Simulation summary

When AuCu3-type YPt$_3$ is calculated with LDA, the electronic DOS in a window of about ±0.2 eV centered on the Fermi energy is 0.692 states/eV per atom.
When rock-salt TiC [Fm-3m] is calculated with RPBE, the electronic DOS in a window of about ±0.2 eV centered on the Fermi energy is 0.150 states/eV per atom, the average v$_F$ is 5.734 10⁵ m/s, the Drude plasma energy ħω_p averaged over directions is 3.599 eV and the direction-averaged ρλ is 23.44 10⁻¹⁶ Ω m².
We ran PBEsol on RhS2 [P42/mnm] and found that its electronic DOS in a window of about ±0.2 eV centered on the Fermi energy is 1.187 states/eV per atom.
When L12 Ni$_3$Ge is calculated with PBEsol (remark: doubtful), the electronic DOS in a window of about ±0.2 eV centered on the Fermi energy is 0.479 states/eV per atom.
When TaNbC [P3m1] is calculated with TPSS, the electronic DOS in a window of about ±0.2 eV centered on the Fermi energy is 0.281 states/eV per atom and the average v$_F$ is 3.565 10⁵ m/s.
We ran LDA on HfTi$_2$N$_3$ [I4/mmm] and found that its electronic DOS in a window of about ±0.2 eV centered on the Fermi energy is 0.345 states/eV per atom.
When WAs [I4$_1$md] (lattice parameters set to NbAs values) is calculated with WC, the electronic DOS in a window of about ±0.2 eV centered on the Fermi energy is 0.696 states/eV per atom and the average v$_F$ is 3.825 10⁵ m/s.
When α-magnesium metal ((0001) plane strained biaxially by +0.5%) is calculated with r²SCAN, the electronic DOS in a window of about ±0.2 eV centered on the Fermi energy is 0.390 states/eV per atom, the Drude plasma energy ħω_p averaged over directions is 7.398 eV, the intraband plasma frequency ω$_p$ (E ∥ ab) is 7.248 eV, the c-axis Drude plasma frequency is 7.688 eV, the direction-averaged ρλ is 10.45 10⁻¹⁶ Ω m² and the ab-plane ρ × λ is 10.76 10⁻¹⁶ Ω m².
We ran LDA (VWN) on AlB2-type MgB2 [P6/mmm] and found that its electronic DOS in a window of about ±0.2 eV centered on the Fermi energy is 0.234 states/eV per atom and its average v$_F$ is 8.395 10⁵ m/s.
When B2 RhAl [Pm-3m] is calculated with r²SCAN, the electronic DOS in a window of about ±0.2 eV centered on the Fermi energy is 0.249 states/eV per atom and the average v$_F$ is 5.460 10⁵ m/s.
When Al$_3$Ag [P4/mmm] (lattice parameters set to Ru$_3$Ag values) is calculated with LDA (remark: doubtful), the electronic DOS in a window of about ±0.2 eV centered on the Fermi energy is 0.291 states/eV per atom and the average v$_F$ is 9.639 10⁵ m/s.
We ran r²SCAN on Li$_3$Au [Fm$\bar{3}$m] (under uniaxial strain of -3% in the [001] direction) and found that its electronic DOS in a window of about ±0.2 eV centered on the Fermi energy is 0.298 states/eV per atom, its average v$_F$ is 7.985 10⁵ m/s, its Drude plasma energy ħω_p averaged over directions is 6.110 eV, its intraband plasma frequency ω$_p$ (E ∥ ab) is 6.154 eV, its c-axis Drude plasma frequency is 6.020 eV and its total energy per atom referenced to zero strain is 0.546 meV atom⁻¹.
When fcc La [Fm-3m] is calculated with PBE (remark: doubtful), the electronic DOS in a window of about ±0.2 eV centered on the Fermi energy is 1.937 states/eV per atom and the average v$_F$ is 3.857 10⁵ m/s.
We ran WC on AlB2-type ScB2 [P6/mmm] (+1.5% shear strain between [11-20] and [0001]) and found that its electronic DOS in a window of about ±0.2 eV centered on the Fermi energy is 0.304 states/eV per atom, its average v$_F$ is 6.058 10⁵ m/s, its total energy per atom referenced to zero strain is 1.308 meV atom⁻¹ and its σ$_{shear}$ is 2.820 GPa.
When Al [Fm-3m] is calculated with PBE, the electronic DOS in a window of about ±0.2 eV centered on the Fermi energy is 0.414 states/eV per atom, the Drude plasma energy ħω_p averaged over directions is 12.50 eV and the direction-averaged ρλ is 4.987 10⁻¹⁶ Ω m². Measurements on it find a plasma energy of 12.5 eV (298 K, intraband Drude strength, optical) and a product of resistivity and mean free path of 7.6 10⁻¹⁶ Ω m² (single crystal, by Fuchs' model, residual resistivity against thickness).
We ran PBEsol on D022 niobium trialuminide and found that its electronic DOS in a window of about ±0.2 eV centered on the Fermi energy is 0.133 states/eV per atom, its direction-averaged ρλ is 74.15 10⁻¹⁶ Ω m² and its ab-plane ρ × λ is 79.38 10⁻¹⁶ Ω m².